Computed values

1. simple cubic tin: PBEsol (remark: doubtful) DOS within ~0.4 eV of EF 0.577 states/eV per atom
2. trigonal ordered Mg0.5Zn0.5O [P3m1, #156], (0001)-plane biaxial strain: -2.25%: HSE06@PBE calculated Eg 3.60 eV; vs experiment: Mg0.5Zn0.5O (alloy): band gap = 4.5 eV (film)
3. rhombohedral Ge3Bi2Te6 [R3m, #160], (0001)-plane biaxial strain: +1%: rev-vdW-DF2 cell volume per atom 31.0 Å³ per atom; vs experiment: unstrained Ge3Bi2Te6 (R3m): volume = 28.37 Å³/atom (diffraction)
4. rhombohedral Co2PtCu4 [R3m, #160], (0001)-plane biaxial strain: -1.2%: EAM (force field) cell volume per atom 11.8 Å³ per atom
5. tetragonal ordered K0.6Na0.4Br [I4/mmm, #139]: PBE lowest ω_opt(Γ) (< 0 if imaginary) 23.97 1/cm, mean clamped-ion dielectric constant 2.615
6. α-tungsten diphosphide, uniaxial strain ∥ [010]: +0.8%: rev-vdW-DF2 cell volume per atom 14.9 Å³ per atom; vs experiment: unstrained WP2 (C2/m): volume = 14.60 Å³/atom (diffraction)
7. monoclinic MnCdSb2S2 [Pm, #6]: PBEsol calculated Eg 0.00 eV
8. SrSc2HfO6 [Imm2], +1.5% biaxial strain in the (001) plane: PBEsol average electron effective mass 1.36 m₀
9. MgRuO3 [C2/c]: PBEsol net spin moment 0.39 μB/atom
10. rhombohedral PtFe [R-3m, #166]: PBEsol DOS within ~0.2 eV of EF 0.753 states/eV per atom, average vF 4.455 10⁵ m/s, spin polarization P close to the Fermi level -49.77 %, maximum site-projected spin moment 2.831 Bohr magnetons; vs experiment: PtFe (P4/mmm): ordered moment = 2.8 μB (for Fe)
11. cubic mercury chromium sulfide [Fd-3m, #227]: PBEsol net spin moment 0.86 μB/atom; vs experiment: saturation moment per atom = 0.757 μB (spinel, 4 K)
12. L12 La3In: rVV10 DOS within ~0.2 eV of EF 1.430 states/eV per atom, average vF 2.749 10⁵ m/s, G_VRH 18.42 GPa, E_Hill 47.80 GPa, stiffness matrix element C11 57.23 GPa, stiffness matrix element C12 30.49 GPa
13. VCo2 [P-3m1]: PBEsol E_form 0.04 eV/atom
14. tetragonal La2WO6 [I-42m, #121]: PBEsol E_form -2.99 eV/atom; vs experiment: La2WO6 (phase not stated): formation enthalpy = -2807 kJ/mol
15. Nb3AsP2 [Cm], Cm order with 50% unlike pairs: PBE total energy with respect to the Cm configuration with 42% unlike-atom pairs -0.654 meV/atom
16. hexagonal silicon carbide [P-6m2, #187], uniaxial [1-100] strain of +2%, laterally clamped: r2SCAN+rVV10 (remark: doubtful) mh* (harmonic average over directions) 0.749 m₀; vs experiment: unstrained SiC (4H, P63mc): hole mass = 1 m_e (300 K)
17. cubic Co2MnTi [Fm-3m, #225]: PET-OMat-S (machine-learned potential) cell volume per atom 12.5 Å³ per atom
18. tetragonal ordered Zn0.5Cd0.5O [P4/mmm, #123]: SCAN (remark: doubtful: it includes the strain energy of another functional's geometry) E_form -1.26 eV/atom
19. tetragonal ordered Cd0.2Zn0.8O [I-4m2, #119]: r2SCAN E_form -1.54 eV/atom
20. trigonal MoCrC2 [P-3m1, #164]: LAK calculated Eg 0.00 eV
21. orthorhombic CrNbS4 [Cmmm, #65]: PBE (remark: doubtful: it includes the strain energy of another functional's geometry) E_form -0.65 eV/atom
22. tetragonal Ni9Pt2Mn [P4/mmm, #123]: PBE E_form -0.08 eV/atom
23. half-Heusler PdMnSb: LDA cell volume per atom 18.5 Å³ per atom; vs experiment: volume = 20.16 Å³/atom (diffraction)
24. CuAu-ordered Al0.5Ga0.5As: r2SCAN calculated Eg 1.35 eV
25. hexagonal ScInO3 [P63/mmc, #194]: HSE06 calculated minimum direct band gap 3.941 eV
26. monoclinic In4GaAlP6 [Cm, #8], uniaxial strain ∥ [100]: +1.5%: rVV10 average electron effective mass 0.08 m₀
27. hexagonal lithium indium oxide [P-6m2, #187]: LDA E_form -1.93 eV/atom
28. trigonal Ta2WMoSe8 [P3m1, #156], (0001)-plane biaxial strain: -1.5%: LDA DOS within ~0.4 eV of EF 0.368 states/eV per atom
29. monoclinic GeSi2O6 [C2, #5]: PW91 calculated Eg 4.79 eV
30. tetragonal KCdSb [P4/nmm, #129], (001)-plane biaxial strain: -3%: LDA (remark: doubtful: the k-mesh, or the interpolation on it, may be too coarse) lowest ω_opt(Γ) (< 0 if imaginary) 27.80 1/cm
31. tetragonal Be3CoO4 [I-42m, #121]: r2SCAN average electron effective mass 1.08 m₀
32. 3R-gallium selenide: GW (G0W0@PBE) calculated minimum direct band gap 1.959 eV; vs experiment: band gap = 2.1 eV (Photoluminescence)